Simulation summary

ordered In0.5Ga0.5N (No. 8), ε_biax = -0.75% in the (010) plane
functional: GFN1-xTB (tight binding)
energy relative to the unstrained cell: 0.852 meV/atom
mean in-plane stress, positive in tension: -1.222 GPa

CuIn4 intermetallic (No. 139)
functional: PET-MAD-S 1.6 (machine-learned potential)
remark: doubtful: it relaxed to a cell whose proportions differ from the given one's by over 8%
formation energy: 0.04 eV/atom

ordered GaP0.5As0.5 (No. 156), ε_[0001] = -0.8%, uniaxial
functional: LDA
lattice constant a: 3.882 Å
lattice constant c: 19.04 Å
density: 4.918 g/cm³
mean distance to the nearest neighbour: 2.364 Å
shortest distance from Ga to its first shell of neighbours: 2.334 Å
longest distance from Ga to its first shell of neighbours: 2.423 Å

L12 Au3Ni, pressure: 4 GPa
functional: PET-OMat-S (machine-learned potential)
remark: without LO-TO splitting
highest zone-center phonon: 172 cm-1

niobium molybdenum nitride (NbMoN2) (No. 164), +4.5% [1-100]/[0001] shear strain
functional: PBEsol
mean distance to the nearest neighbour: 2.148 Å
shortest distance from Nb to its first shell of neighbours: 2.158 Å
longest distance from Nb to its first shell of neighbours: 2.230 Å

B27 titanium monosilicide, ε_biax = -1.2% in the (100) plane
functional: PBEsol
density of states within about 0.2 eV of the Fermi level: 0.316 states/eV per atom

silver zinc silicide (Ag6ZnSi) (No. 25), ε_biax = +1.5% in the (001) plane
functional: WC
volume: 16.5 Å³/atom

Fe3Co2Ni intermetallic (No. 65)
functional: PBE
longest distance from Co to its first shell of neighbours: 3.022 Å

Sc2Ge2S5 (No. 164)
functional: PBE+D2
formation energy: -1.16 eV/atom

AsNbO4 (No. 115)
functional: MACE-MPA-0 (machine-learned potential)
formation energy: -1.87 eV/atom

Co2PtNi5 (P4/mmm)
functional: PET-OMat-S (machine-learned potential)
elastic constant C44: 131.3 GPa

iridium ditelluride (No. 58)
functional: PBEsol
density of states within about 0.2 eV of the Fermi level: 0.811 states/eV per atom

lithium magnesium bismuth oxide (LiMg14BiO16) (No. 123), ε_biax = +2% in the (001) plane
functional: PBEsol
volume: 10.2 Å³/atom

PZT 50/50 (No. 107), ε_biax = -2.4% in the (001) plane
functional: PET-MAD-S 1.6 (machine-learned potential)
energy relative to the unstrained cell: 8.411 meV/atom
mean in-plane stress, positive in tension: -3.270 GPa

potassium dichloroargentate (No. 8)
functional: PBEsol
density: 2.843 g/cm³
mean distance to the nearest neighbour: 2.642 Å
lattice constant a: 7.617 Å
lattice constant b: 4.399 Å
lattice constant c: 7.995 Å
β of the conventional cell: 108.2 °

strontium copper oxide (SrCu2O3) (No. 65), pressure: 1.5 GPa
functional: r2SCAN
remark: without LO-TO splitting
highest zone-center phonon: 606 cm-1

Pb2InSbO6 (No. 123)
functional: MACE-MPA-0 (machine-learned potential)
remark: without LO-TO splitting
highest zone-center phonon: 682 cm-1

Mg2Mn4S5Se (P3m1)
functional: PBE
density: 3.032 g/cm³
mean distance to the nearest neighbour: 2.455 Å
lattice constant a: 4.059 Å
lattice constant c: 19.49 Å
mean distance from the Mn site to its 4 nearest neighbours: 2.458 Å

Ruddlesden-Popper strontium orthotitanate (No. 139)
functional: PBEsol
bulk modulus: 138 GPa

magnesium zinc tin oxide (MgZnSn2O6) (No. 146)
functional: PBEsol
lattice constant a: 5.291 Å
lattice constant c: 14.09 Å
density: 6.168 g/cm³
mean distance to the nearest neighbour: 2.036 Å
shortest distance from Zn to its first shell of neighbours: 2.031 Å
longest distance from Zn to its first shell of neighbours: 2.031 Å

Cu4ClI3 (Cm), at 0.5 GPa
functional: LDA
volume: 23.7 Å³/atom

wurtzite magnesium telluride, ε_biax = -0.75% in the (0001) plane
functional: GW (G0W0 from PBE)
calculated band gap: 3.58 eV
experimental value: unstrained MgTe (β, wurtzite, P63mc): band gap = 3.49 eV (direct)

NaMoSO (R3m), +2% biaxial strain in the (0001) plane
functional: r2SCAN
strain normal to the (0001) plane: -1.440 %

Li5TaO5 (C2/m), +1.6% uniaxial strain along [100], other dimensions held
functional: PBE
mean distance to the nearest neighbour: 1.984 Å
shortest distance from Ta to its first shell of neighbours: 1.998 Å
longest distance from Ta to its first shell of neighbours: 2.012 Å

reidite (zirconium silicate)
functional: PBEsol
calculated smallest direct gap: 4.202 eV

vanadium tantalum selenide (VTaSe4) (No. 187), ε_biax = -1% in the (0001) plane
functional: PBE
density of states within about 0.2 eV of the Fermi level: 0.540 states/eV per atom
spin polarisation near the Fermi level: -9.69 %
largest spin moment on one atom: 1.248 μB

WVS2Se2, two-dimensional structure
functional: PBE
density of states within about 0.2 eV of the Fermi level: 0.349 states/eV per atom
spin polarisation near the Fermi level: 5.91 %
largest spin moment on one atom: 0.478 μB

mercury tin selenide (HgSnSe2) (No. 166)
functional: LDA
lowest optical phonon at the zone centre (negative if imaginary): 74.33 cm⁻¹

scandium yttrium aluminum oxide (Sc2YAlO6) (No. 146)
functional: PBEsol
remark: doubtful
electron effective mass: 2.89 m_e

nickel chromate (No. 63), ε_biax = +1.6% in the (001) plane
functional: LDA
lattice constant a: 5.470 Å
lattice constant b: 7.990 Å
lattice constant c: 5.848 Å
density: 4.539 g/cm³
mean distance to the nearest neighbour: 1.698 Å
shortest distance from Ni to its first shell of neighbours: 1.884 Å
experimental value: NiCrO4 (Cmcm): a = 5.484, b = 8.22, c = 6.127 Å (diffraction, on the paper's own axes)

mercury sulfide (No. 186), +2.25% (0001) biaxial strain, out-of-plane dimension fixed
functional: WC
remark: without LO-TO splitting
highest zone-center phonon: 275 cm-1
experimental value: unstrained HgS (P3121): highest zone-centre phonon = 342 cm⁻¹ (Raman and infrared spectroscopy)

vanadium tungsten nitride (VWN2) (No. 25)
functional: r2SCAN
calculated band gap: 0.00 eV